We ran LDA on orthorhombic Ga4NAs3 (Cmmm) and found that its volume is 16.3 Å³ per atom.

We ran PBE on B19 WIr and found that its volume is 15.1 Å³ per atom. Experiment gives it a volume of 14.78 Å³/atom (diffraction).

When hexagonal SrAgAs (P63/mmc) is calculated with r2SCAN, the volume is 25.0 Å³ per atom. In experiments on it, the volume is 24.55 Å³/atom (diffraction).

When MgTiO3 (P4mm) (at 5 GPa) is calculated with r2SCAN, the volume is 11.6 Å³ per atom. When MgTiO3 (R-3) at ambient pressure is measured, the volume is 10.25 Å³/atom (diffraction).

When Sr3SiSe (P3m1) (at 4 GPa) is calculated with PBE, the volume is 30.6 Å³ per atom.

We ran PBE on LiInSeTe (I212121) (+0.75% biaxial strain in the (001) plane) and found that its volume is 30.5 Å³ per atom.

When trigonal Mg6SSe5 (P3m1) is calculated with PET-MAD-S 1.6 (machine-learned potential), the volume is 25.7 Å³ per atom.

We ran PBE+D3(BJ) on cubic ZnS (uniaxial strain ε = +0.75% along [111]) and found that its volume is 19.4 Å³ per atom. Measurements on unstrained ZnS (F-43m) find a volume of 20.51 Å³/atom (diffraction).

When orthorhombic LaPd (Cmcm) is calculated with PBE, the volume is 25.8 Å³ per atom.

We ran PBEsol on orthorhombic ordered BaZr0.5Ti0.5O3 (Pmm2) (uniaxial strain ε = +1.6% along [100]) and found that its volume is 14.0 Å³ per atom.

We ran r2SCAN+D3(BJ) on Ca3Ag3P2Sb (P-6) and found that its volume is 21.1 Å³ per atom.

We ran LDA on cubic SrMg (Pm-3m) (P = 2 GPa) and found that its volume is 31.0 Å³ per atom.

When Pd is calculated with MS2, the volume is 14.6 Å³ per atom. Measurements on it find a volume of 14.71 Å³/atom (diffraction).

We ran PET-OMAD-S (machine-learned potential) on cubic Au3As (Pm-3m) and found that its volume is 17.4 Å³ per atom.

When InGaN2 (R3m) (-1% uniaxial strain along [0001]) is calculated with PET-OMat-S (machine-learned potential), the volume is 13.8 Å³ per atom.

We ran EAM (force field) on trigonal Co5AgNi4 (P3m1) and found that its volume is 11.7 Å³ per atom.